Calculated properties

1. LiSn2As2 (R-3m): PBE+D3 volume 22.5 Å³/atom
2. rhombohedral Cs4PbBr6: PBEsol volume 41.6 Å³/atom; vs experiment: volume = 42.74 Å³/atom (293 K, diffraction)
3. L21 Ru2HfSn: vdW-DF2 volume 17.9 Å³/atom
4. Ca10Ge16B6O51 (Pba2): HSE06+D3 volume 11.1 Å³/atom
5. Cu3N (Pm-3m): r²SCANh volume 13.6 Å³/atom; vs experiment: volume = 13.87 Å³/atom (diffraction)
6. alpha-ZrW2O8: LAK volume 17.9 Å³/atom; vs experiment: volume = 17.44 Å³/atom (diffraction)
7. chalcopyrite AgInTe2: BLYP volume 37.7 Å³/atom; vs experiment: volume = 33.02 Å³/atom (diffraction)
8. KB3O5 (P21/c): revPBE volume 13.3 Å³/atom
9. Ir2S3 (Pbcn): optB86b-vdW volume 15.8 Å³/atom
10. ZrB12 (Fm-3m): MS2 volume 7.7 Å³/atom; vs experiment: volume = 7.81 Å³/atom (140 K, diffraction)
11. CuCd(SeO3)2 (P21/c): rVV10 volume 14.6 Å³/atom; vs experiment: volume = 14.13 Å³/atom (293 K, diffraction)
12. Mn5Si3O12 (Ia-3d): r²SCAN+D4 volume 10.2 Å³/atom; vs experiment: volume = 10.40 Å³/atom (diffraction)
13. claudetite (As2O3) (P21/c): PBE0 volume 18.2 Å³/atom; vs experiment: volume = 15.41 Å³/atom (diffraction)
14. hexagonal GaS: PBEsol volume 22.1 Å³/atom; vs experiment: volume = 21.57 Å³/atom (diffraction)
15. UN (Fm-3m): r²SCAN0 volume 15.3 Å³/atom; vs experiment: volume = 14.56 Å³/atom (diffraction)
16. U3Si (I4/mcm): revPBE+D3 volume 18.1 Å³/atom; vs experiment: volume = 19.77 Å³/atom (diffraction)
17. Na2Ti2Sb2O (I4/mmm): BEEF-vdW volume 20.9 Å³/atom; vs experiment: volume = 20.40 Å³/atom (diffraction)
18. K3SmGa3B12S12I (P6322): r²SCANh volume 21.0 Å³/atom; vs experiment: volume = 21.05 Å³/atom (293 K, diffraction)
19. C40 VSi2: RPBE volume 13.0 Å³/atom; vs experiment: volume = 12.82 Å³/atom (diffraction)
20. 2H-WSe2: LDA volume 19.5 Å³/atom; vs experiment: volume = 20.26 Å³/atom (diffraction)
21. Ba3Sr2Ti5O15 (C2/m): r²SCAN+D4 volume 12.3 Å³/atom
22. orthorhombic Ni2Si: RPBE volume 11.3 Å³/atom; vs experiment: volume = 10.87 Å³/atom (diffraction)
23. α-As2Te3 (C2/m): LDA volume 26.8 Å³/atom; vs experiment: volume = 28.45 Å³/atom (diffraction)
24. CsCl-type TmAu (Pm-3m): revPBE volume 22.9 Å³/atom; vs experiment: volume = 21.80 Å³/atom (diffraction)
25. CeCu2Si2 (I4/mmm): OFR2 volume 15.9 Å³/atom; vs experiment: volume = 16.59 Å³/atom (198 K, diffraction)
26. cubic Laves phase HoIr2: AM05 volume 17.3 Å³/atom; vs experiment: volume = 17.51 Å³/atom (diffraction)
27. kamiokite (Fe2Mo3O8): r²SCAN volume 11.0 Å³/atom; vs experiment: volume = 11.16 Å³/atom (diffraction)
28. joegoldsteinite (MnCr2S4): r²SCAN0 volume 18.7 Å³/atom; vs experiment: volume = 18.45 Å³/atom (diffraction)
29. Bi3(TeO6)(BO3) (P63): LAK volume 14.5 Å³/atom; vs experiment: volume = 13.97 Å³/atom (293 K, diffraction)
30. alpha-CaSiN2: BEEF-vdW volume 12.3 Å³/atom; vs experiment: volume = 12.11 Å³/atom (150 K, diffraction)
31. 413 MAX phase AlTi4N3: SCAN volume 11.2 Å³/atom; vs experiment: volume = 11.33 Å³/atom (diffraction)
32. beta-Na2S2 (P63/mmc): OFR2 volume 21.4 Å³/atom; vs experiment: Na2S2 (R-3m): volume = 26.23 Å³/atom (diffraction)